Formula, Symmetry, Theory, Remark, Formation energy per atom [eV/atom], measured
FePt3, "P4/mmm, tetragonal", DFT-LDA, -, -0.18, FePt3 (Pm-3m): formation enthalpy = -82.6 kJ/mol (give or take 0.024)
Ti3Pt3Ge2C, "I-4m2, tetragonal", r²SCAN+rVV10, -, -0.47, -
ZrTaRu, "I4mm, tetragonal", PET-OMat-S (machine-learned potential), -, -0.36, -
IrBiS, "Pca2_1, orthorhombic", DFT (PBEsol), -, -0.30, -
Hf3Ni6Zn2Ga, Immm, vdW-DF-cx, doubtful: it includes the strain energy of another functional's geometry, -0.50, -
Cu2ZnAsS4, "I-42m, tetragonal", DFT (PBEsol), -, -0.31, -
Hg3Mg2Se5, R3m, r2SCAN meta-GGA, -, -0.73, -
Au6Ag, "P4/mmm, tetragonal", SOGGA, -, 0.08, -